Computed values

crystal; symmetry; case; theory; result; experimental value
K2BaCdBiSb; I212121, #24; -; PBE0; theoretical lowest direct bandgap 1.351 eV; -
KTlI2; R3m, #160; -; DD-RSH-CAM; theoretical lowest direct bandgap 4.539 eV; -
GaTaO4; C2/m, #12; on the lattice of InTaO4; GW (G0W0 from r²SCAN); theoretical lowest direct bandgap 5.634 eV; -
MgCdZn3Te5; R3m, #160; -; DSH; theoretical lowest direct bandgap 2.315 eV; -
ZnAl2SnO6; P-3m1, #164; +2.4% biaxial strain in the (0001) plane, other dimensions held; HSE06+D3(BJ); theoretical lowest direct bandgap 0.402 eV; -
SrHfF6; Fm-3m, #225; started as Fm-3m; HSE; theoretical lowest direct bandgap 9.282 eV; -
WAlO4; C2/m, #12; -; GGA-PBEsol; theoretical lowest direct bandgap 1.126 eV; -
La2S2BrI; Pmm2; -; DSH+SOC; theoretical lowest direct bandgap 4.813 eV; -
Mg2Si; Fm-3m, #225; -; r²SCAN; theoretical lowest direct bandgap 2.491 eV; smallest direct gap 2.17 eV (roughly, at 77 K, by reflectivity)
KInO2; R-3m, #166; -; HSE; theoretical lowest direct bandgap 3.874 eV; -
Ga5AlP2As4; R3; +2.4% uniaxial strain along [1-100]; HSE; "theoretical lowest direct bandgap 1.407 eV; strain-induced change in total energy 4.904 meV/atom; longitudinal stress in uniaxial tension (+) or compression (−) 2.931 GPa"; -
Li2LaYSe4; P2/m, #10; -; DD-PBE0; theoretical lowest direct bandgap 2.623 eV; -
InGaAlN3; Cm, #8; +0.8% biaxial strain in the (010) plane; HSE; theoretical lowest direct bandgap 2.308 eV; -
PbCl4; C2/c, #15; at 4.5 GPa; LDA (VWN); theoretical lowest direct bandgap 1.187 eV; -
InGaAl3Sb5; Imm2; -; HSE; theoretical lowest direct bandgap 1.281 eV; -
InSe; Pnnm, #58; -; r²SCAN; theoretical lowest direct bandgap 1.673 eV; InSe (layered): smallest direct gap 1.42 eV (optical)
AuAlS2; C2/c, #15; +1.5% biaxial strain in the (001) plane, other dimensions held; DD-r²SCANH; theoretical lowest direct bandgap 2.352 eV; -
Mg5SSeTe3; R3m; -0.8% uniaxial strain along [0001]; RS-DDH+SOC; theoretical lowest direct bandgap 2.744 eV; -
BaSnSb2O8; P-3m1, #164; -; TASK; theoretical lowest direct bandgap 2.839 eV; -
Ca2Pb3O8; C2/m, #12; -; GGA-PBEsol; theoretical lowest direct bandgap 1.455 eV; -
B4PAs2Sb; R3m, #160; +0.5% biaxial strain in the (11-20) plane; HSE; "theoretical lowest direct bandgap 2.435 eV; strain-induced change in total energy 0.787 meV/atom; avg. in-plane stress (+ = tension) 1.771 GPa"; -
Rb4AuI3; Cmmm; at 4 GPa; CAM-B3LYP; theoretical lowest direct bandgap 6.729 eV; -
CsYTeSe; R3m; -; evGW0@PBEsol; theoretical lowest direct bandgap 3.005 eV; -
Ag3AuTeSe; R3, #146; +0.8% biaxial strain in the (0001) plane; M08-HX; theoretical lowest direct bandgap 4.129 eV; -
Fr2NbSeCl5; I4mm, #107; -3% uniaxial strain along [001]; r²SCANh; theoretical lowest direct bandgap 2.667 eV; -
RbMg4P2Bi; R-3m, #166; -; SOGGA; theoretical lowest direct bandgap 0.863 eV; -
TiSiO4; C2221, #20; -; HSE; theoretical lowest direct bandgap 5.952 eV; -
Mg2CdHg2Te5; R3m, #160; -; r²SCAN; theoretical lowest direct bandgap 0.522 eV; -
ullmannite-type IrSbSe; P213, #198; -; HSE; theoretical lowest direct bandgap 2.077 eV; -
ThCdNAs; R-3m, #166; -; HISS; theoretical lowest direct bandgap 1.600 eV; -
Li2MgZnN2; R3m, #160; -; GGA-PBEsol; theoretical lowest direct bandgap 1.429 eV; -
CdZn4S3Te2; R3m, #160; -; HSE12s; theoretical lowest direct bandgap 1.333 eV; -